At the DFT (r2SCAN) level, hexagonal Al3Ba (P63/mmc, no. 194) shows a magnetization M of 0.0 μB per atom. In experiments on MgSiN2 (Pna21), the thermal conductivity is 23 W/(m K) (polycrystal, 300 K). At the Boltzmann equation in r2SCAN+rVV10 level, tetragonal magnesium silicon nitride (P41212, no. 92) shows an off-diagonal fraction κOD/κL at 300 K (BTE, r2SCAN) of 1.06 %, a r2SCAN Boltzmann-transport lattice thermal conductivity anisotropy (highest/lowest direction) at 300 K of 1.38, a smallest principal value of the lattice thermal conductivity tensor at 300 K from the Boltzmann transport equation with r²SCAN of 32.01 W m⁻¹ K⁻¹, an average phonon linewidth-to-frequency ratio at 300 K from the Boltzmann transport equation with r2SCAN of 0.59 %, a BTE-calculated mean phonon thermal conductivity κph at 300 K using the r²SCAN functional of 36.07 W m⁻¹ K⁻¹ and an average lattice thermal conductivity at 300 K for a grain size of 20 nm (r2SCAN+rVV10) of 8.4 W m⁻¹ K⁻¹. According to DFT (r2SCAN), trigonal Ga4Se5Zn (P3m1, no. 156) has a theoretical Kane parameter Ep for the transition across the lowest direct bandgap of 2.58 eV. At the derived from AMSET without the carriers' screening of phonons (r2SCAN's bands fitted to HSE06's, with spin-orbit coupling), and from the phonons' Boltzmann equation (r2SCAN) level, Mg2HgTe3 (I-4m2) (temperature: 300) shows a peak p-type ZT at 900 K with the lattice thermal conductivity scaled from 300 K of 0.96. At the hybrid DFT (HSE06) level, orthorhombic BaCuNd2O5 (Pnma, no. 62) (temperature: 300) (remark: without scattering by spins) shows a κph at 300 K along the most thermally conductive direction, from the BTE at the HSE06 level of 2.25 W m⁻¹ K⁻¹, a directionally averaged lattice thermal conductivity κL of the isotopically pure crystal at 300 K from the HSE06 phonon BTE of 1.96 W m⁻¹ K⁻¹, a 300 K lattice thermal conductivity (LTC) along a from the Peierls–Boltzmann equation using HSE06 of 1.83 W m⁻¹ K⁻¹, a HSE06-BTE κl ∥ b at 300 K of 2.25 W m⁻¹ K⁻¹ and a HSE06 lattice thermal conductivity κ_lat in the c direction at 300 K from the phonon Boltzmann equation of 1.76 W m⁻¹ K⁻¹. According to DFT (r2SCAN), rhombohedral IrMg2O6Tc (R3, no. 146) has a density of 6.92 g/cm³, a formation energy with respect to competing phases of 56 meV/atom, an atomisation energy per atom of 5.31 eV per atom and a D(EF) of 0.02 per eV per atom. According to DFT (r2SCAN), the rhombohedral B2KNbO6(0001) surface (R-3, no. 148) (another cut) (remark: may be polar) has a specific surface energy of 0.9 J m⁻². At the DFT (r2SCAN) level, the tetragonal Fe7GaNi8(101) surface (I4/mmm, no. 139) shows a specific surface energy of 2.3 J m⁻². According to TASK, monoclinic Sb3Se6Y (P21/c, no. 14) has a theoretical band gap Eg of 2.2 eV. According to hybrid DFT (HSE06), tetragonal AlBa3FO4 (I4/mcm, no. 140) has a theoretical band gap Eg of 5.5 eV. According to DFT (r2SCAN), tetragonal Ag7Br7Cl2O2Y2 (I4/mmm, no. 139) has a bulk modulus of 42 GPa. Experiment gives Fe2O3 (R-3c) a volume of 10.06 Å³/atom (diffraction). At the hybrid DFT (HSE06) level, monoclinic iron(III) oxide (C2/m, no. 12) shows a cell volume per atom of 12 A^3/atom. According to r2SCAN+rVV10, trigonal B2HgSe2 (P-3m1, no. 164) has a bulk modulus of 46 GPa. At the r2SCAN+DMFT at 600 K with a fixed double counting level, tetragonal GaMn4S5 (I4/m, no. 87) (double counting: fixed, bands: r2scan, kelvin: 600) shows a relative resistivity variation (assumed scattering rate 1/τ → 0.1/τ) of 30 %, a thermoelectric power factor S²σ of the paramagnetic phase at 600 K from DMFT of 0.0 μW/(cm K²) and a paramagnetic DMFT electronic thermal conductivity at 600 K of 3.5 W m⁻¹ K⁻¹. According to r2SCAN+rVV10, from the Fermi surface, tetragonal Ga2GeSn2 (I-4, no. 82) has an average plasma frequency of 3.67 eV. According to r2SCAN+rVV10, hexagonal Ga7La8Si9 (P-6m2, no. 187) has a cell volume per atom of 22 A^3/atom. At the r2SCAN+rVV10 level, monoclinic Br5Te2Zr (C2/m, no. 12) shows an enthalpy of formation of -1.1 eV per atom. As measured, Ac2O3 (P-3m1) has a density of 9.19 g/cm³ (hexagonal, 293 K). At the DFT (r2SCAN) level, trigonal actinium oxide (P-3m1, no. 164) shows a density of 9.09 g/cm³, a formation energy with respect to competing phases of -464 meV/atom and an atomisation energy per atom of 6.71 eV per atom. According to DFT (PBEsol), monoclinic Ir5Li3NiZn (Cm, no. 8) has a density of 14.08 g/cm³, a formation energy with respect to competing phases of 25 meV/atom and a D(EF) of 0.67 per eV per atom. At the DFT (r2SCAN) level, tetragonal Fe3Mn5Si16 (P4/mmm, no. 123) shows a density of 4.90 g/cm³, a formation energy with respect to competing phases of 45 meV/atom, an atomisation energy per atom of 4.58 eV per atom and a D(EF) of 0.25 per eV per atom. According to DFT (r2SCAN), GeB39As37Te (P3) (temperature: 300) has a four-phonon contribution to the total scattering rate of heat-carrying phonons at 300 K (BTE, r2SCAN) of 17.6 % and a phonon MFP at 50% of cumulative κL at 300 K from the Boltzmann transport equation with r2SCAN of 476.0 nm. According to DFT (r2SCAN), trigonal Bi2MgPb2 (P-3m1, no. 164) has a shear modulus of 8 GPa and an E-modulus of 23 GPa. According to DFT (r2SCAN), rhombohedral N3Tb4Y (R-3m, no. 166) has an enthalpy of formation of -1.4 eV per atom. According to r2SCAN+rVV10, trigonal CaI2Sc4Se4 (P-3m1, no. 164) has a density of 4.89 g/cm³, a formation energy with respect to competing phases of 60 meV/atom, an atomisation energy per atom of 4.78 eV per atom and a D(EF) of 0.38 per eV per atom.